Calculations on the neutral Nb_Mo defect (site 1 of 4) in NbMo15 [Pm-3m] (32 atoms/cell) with DFT-PBEsol yield a D(E) averaged from about 0.4 eV below to about 0.4 eV above EF of 0.576 states/eV per atom.

Calculations on the neutral V_Pd defect in WPd2 [I4/mmm] (27 atoms/cell) with DFT-r2SCAN yield a D(E) averaged from about 0.4 eV below to about 0.4 eV above EF of 0.672 states/eV per atom.

With DFT (LDA), we obtain for the neutral Ni_Pt defect in ZrPtNi4 [F-43m] (24 atoms/cell) a D(E) averaged from about 0.4 eV below to about 0.4 eV above EF of 1.248 states/eV per atom.

With DFT (LDA), we obtain for the neutral Sn_Ni defect in L12 Ni3Sn [Pm-3m] (32 atoms/cell) a D(E) averaged from about 0.4 eV below to about 0.4 eV above EF of 0.569 states/eV per atom.

With DFT-r2SCAN, we obtain for the neutral V_In defect in CoNiInSb [Pmma] (32 atoms/cell) a D(E) averaged from about 0.4 eV below to about 0.4 eV above EF of 0.549 states/eV per atom, a spin polarisation in the vicinity of the Fermi level of -17.57 %, a net spin magnetisation per cell of 9.657 μ_B and a largest local magnetic moment (spin contribution) of 1.535 μ_B.

Calculations on the Re_Ge defect in A15 Mo3Ge [Pm-3n] (1 of 8 replaced) with DFT-HSE06 yield a D(E) averaged from about 0.4 eV below to about 0.4 eV above EF of 0.497 states/eV per atom.

With HSE12s, we obtain for the neutral Cu_Ga defect in CaPtCuGa2 [I-4m2] (25 atoms/cell) a D(E) averaged from about 0.4 eV below to about 0.4 eV above EF of 0.395 states/eV per atom.

Calculations on CaIrB [C2/m] with DFT-HSE06 yield a D(E) averaged from about 0.4 eV below to about 0.4 eV above EF of 0.202 states/eV per atom.

With DFT-PBEsol, we obtain for the neutral V_O defect (site 6 of 8) in NbTi3O8 [Cm] (36 atoms/cell) a D(E) averaged from about 0.4 eV below to about 0.4 eV above EF of 0.471 states/eV per atom.

With rVV10, we obtain for the Bi_Mo defect (site 1 of 2) in Mo2VSnS8 [P3m1] (1 of 6 replaced) a D(E) averaged from about 0.4 eV below to about 0.4 eV above EF of 0.320 states/eV per atom, a spin polarisation in the vicinity of the Fermi level of -12.45 % and a largest local magnetic moment (spin contribution) of 0.890 μ_B.

With DFT-r2SCAN, we obtain for the neutral V_N defect (site 3 of 7) in InGa7N7As [Pm] (32 atoms/cell) a D(E) averaged from about 0.4 eV below to about 0.4 eV above EF of 0.109 states/eV per atom.

With DFT-PBEsol, we obtain for the neutral V_La defect in CaMgLaAg [P4mm] (32 atoms/cell) a D(E) averaged from about 0.4 eV below to about 0.4 eV above EF of 0.855 states/eV per atom.

Calculations on Mn substituting for Ru (6-fold site) in Sc4Ru7Ge6 [Im-3m] (1 in 14) with MVS yield a D(E) averaged from about 0.4 eV below to about 0.4 eV above EF of 0.686 states/eV per atom, a spin polarisation in the vicinity of the Fermi level of 4.17 % and a largest local magnetic moment (spin contribution) of 3.319 μ_B.

Calculations on In2GaAsSb2 [F222] with DFT (LDA) yield a D(E) averaged from about 0.4 eV below to about 0.4 eV above EF of 0.427 states/eV per atom.

Calculations on the neutral V_La defect in La3Pd2Ag [R-3c] (24 atoms/cell) with rev-vdW-DF2 yield a D(E) averaged from about 0.4 eV below to about 0.4 eV above EF of 0.863 states/eV per atom.

Calculations on Mg13Co [C2/m] with DFT-HSE06 yield a D(E) averaged from about 0.4 eV below to about 0.4 eV above EF of 0.319 states/eV per atom.

Calculations on the K_Ba defect in Ba2CuN2 [I4/mmm] (1 of 10 replaced) with DFT-r2SCAN yield a D(E) averaged from about 0.4 eV below to about 0.4 eV above EF of 0.614 states/eV per atom.

Calculations on Sr2Ir3AuGa4 [C222] with BEEF-vdW yield a D(E) averaged from about 0.4 eV below to about 0.4 eV above EF of 0.485 states/eV per atom.

Calculations on the In_Pb defect in LaPdPb [P31m] (1 of 9 replaced) with vdW-DF2 yield a D(E) averaged from about 0.4 eV below to about 0.4 eV above EF of 0.482 states/eV per atom.

Calculations on the Ag_Ni defect (next to 1 Co and 11 Ni) in CoNi8 [I4/mmm] (1 of 24 replaced) with DFT-r2SCAN yield a D(E) averaged from about 0.4 eV below to about 0.4 eV above EF of 1.101 states/eV per atom, a spin polarisation in the vicinity of the Fermi level of -74.89 %, a net spin magnetisation per cell of 23.03 μ_B and a largest local magnetic moment (spin contribution) of 2.082 μ_B.

Calculations on Fe substituting for Ir in La2IrPd [Fm-3m] (1 in 8) with DFT-PBEsol yield a D(E) averaged from about 0.4 eV below to about 0.4 eV above EF of 0.676 states/eV per atom, a spin polarisation in the vicinity of the Fermi level of -12.68 %, a net spin magnetisation per cell of 0.827 μ_B and a largest local magnetic moment (spin contribution) of 1.687 μ_B.

With SG4, we obtain for the Nb_Zr defect in ZrTiZnGa [I-4m2] (1 of 8 replaced) a D(E) averaged from about 0.4 eV below to about 0.4 eV above EF of 0.767 states/eV per atom.

With DFT (LDA), we obtain for HfZrMoSi2 [Cmmm] a D(E) averaged from about 0.4 eV below to about 0.4 eV above EF of 0.379 states/eV per atom.

Calculations on L12 Fe3Pt [Pm-3m] with DFT-r2SCAN yield a D(E) averaged from about 0.4 eV below to about 0.4 eV above EF of 0.788 states/eV per atom, a spin polarisation in the vicinity of the Fermi level of -76.55 % and a largest local magnetic moment (spin contribution) of 3.143 μ_B. In the lab, it shows an ordered moment of 2.7 μB (for Fe).